ordered ZnS₀.₅Se₀.₅ (No. 156), +0.8% equibiaxial strain in (0001)
functional: SevenNet-0 (machine-learned potential)
volume: 22.1 Å^3/atom

Ag₃Pt (No. 221)
functional: EAM (force field)
volume: 15.9 Å^3/atom

AlBPSb (P3m1), at 6 GPa
functional: PBEsol+D3(BJ)
volume: 18.0 Å^3/atom

ordered In₀.₂₅Ga₀.₇₅P (No. 115)
functional: LAK
volume: 22.3 Å^3/atom

Li₇Mg (No. 187)
functional: DFT-PBE
volume: 19.9 Å^3/atom

Al (No. 225)
functional: DFT (r2SCAN)
volume: 15.9 Å^3/atom
observed: volume = 16.41 Å³/atom (diffraction)

alpha-Pt₂Si, under 5 GPa pressure
functional: optB88-vdW
volume: 15.6 Å^3/atom
observed: Pt2Si (I4/mmm) at ambient pressure: volume = 15.49 Å³/atom (diffraction)

vacancy-ordered double perovskite Cs₂ZrCl₆
functional: DFT-PBEsol
volume: 30.6 Å^3/atom
observed: volume = 31.31 Å³/atom (diffraction)

Zr₂HfC (No. 194)
functional: DFT (r2SCAN)
volume: 18.5 Å^3/atom

antifluorite Mg2Sn (Fm-3m)
functional: DFT (LDA)
volume: 24.6 Å^3/atom
observed: volume = 25.80 Å³/atom (diffraction)

CaPt₅ (No. 191)
functional: DFT (LDA)
volume: 17.4 Å^3/atom

zinc-blende GaSb, under 4 GPa pressure
functional: DFT (LDA)
volume: 26.0 Å^3/atom

MnP-type NiSi (Pnma)
functional: DFT (LDA)
volume: 11.6 Å^3/atom
observed: volume = 12.15 Å³/atom (diffraction)

WC-type TaC
functional: DFT (LDA)
volume: 11.1 Å^3/atom
observed: TaC (Fm-3m): volume = 11.04 Å³/atom (diffraction)

ordered ZnS₀.₅Te₀.₅ (No. 115)
functional: PET-MAD-S 1.6 (machine-learned potential)
volume: 23.8 Å^3/atom

rock-salt ZrC
functional: rev-vdW-DF2
volume: 12.9 Å^3/atom
observed: volume = 12.98 Å³/atom (298 K, diffraction)

ordered SnTe₀.₂₅Se₀.₇₅ (No. 221)
functional: DFT-PBEsol
volume: 27.5 Å^3/atom

C (No. 166), -1% equibiaxial strain in (0001)
functional: GFN1-xTB (tight binding)
volume: 8.5 Å^3/atom
observed: unstrained C (Fd-3m): volume = 5.67 Å³/atom (diffraction)

TiWGe₂ (No. 99)
functional: DFT-PBEsol
volume: 15.3 Å^3/atom

rutile-type SiO₂
functional: BKS (force field)
volume: 7.6 Å^3/atom
observed: volume = 7.75 Å³/atom (diffraction)

GaAl2As3 (Imm2)
functional: DFT-PBE
volume: 23.7 Å^3/atom

SrAlGeH (No. 156)
functional: DFT-PBEsol
volume: 18.8 Å^3/atom

fluorite-type SrF₂
functional: PET-OMat-S (machine-learned potential)
volume: 16.8 Å^3/atom
observed: volume = 16.26 Å³/atom (diffraction)

cubic TiH₂
functional: DFT (r2SCAN)
volume: 7.1 Å^3/atom
observed: volume = 7.42 Å³/atom (diffraction)

B2 RuZr
functional: DFT-PBEsol
volume: 16.9 Å^3/atom
observed: volume = 17.21 Å³/atom (diffraction)

ordered Si₀.₇₅Ge₀.₂₅O₂ (No. 71)
functional: DFT-PBEsol
volume: 8.2 Å^3/atom

HfNiGe (No. 216), -1.2% equibiaxial strain in (001)
functional: DFT-PBEsol
volume: 15.9 Å^3/atom

ordered Mg₀.₇₅Zn₀.₂₅O (No. 221)
functional: DFT-PBEsol
volume: 9.5 Å^3/atom

fluorite-type AuGa₂
functional: PBE+D3(BJ)
volume: 19.1 Å^3/atom
observed: volume = 18.57 Å³/atom (diffraction)

alpha-CsCl
functional: DFT-PBE
volume: 37.0 Å^3/atom
observed: volume = 34.84 Å³/atom (diffraction)

Zr₂N₂S (No. 164), +1.5% equibiaxial strain in (0001)
functional: DFT-PBEsol
volume: 14.5 Å^3/atom
observed: unstrained Zr2N2S (P-3m1): volume = 14.43 Å³/atom (diffraction)

antifluorite Li₂O, -1% equibiaxial strain in (001)
functional: DFT-PBEsol
volume: 7.8 Å^3/atom
observed: unstrained Li2O (Fm-3m): volume = 8.26 Å³/atom (diffraction)